{"compound": "B19 TiPd", "system": "uniaxially strained by +1% along [001]", "measured": "unstrained TiPd (Pm-3m): volume 16.08 Å³/atom (diffraction)", "method": "r2SCAN", "volume [A^3/atom]": 15.5}
{"compound": "W2Mo2NbCrC6", "space_group": "No. 8", "method": "HSE06", "volume [A^3/atom]": 10.1}
{"compound": "BaSrRu2O6", "space_group": "Imm2", "method": "r2SCAN", "volume [A^3/atom]": 12.6}
{"compound": "SiGe3", "space_group": "R3m", "method": "r2SCAN", "volume [A^3/atom]": 22.0}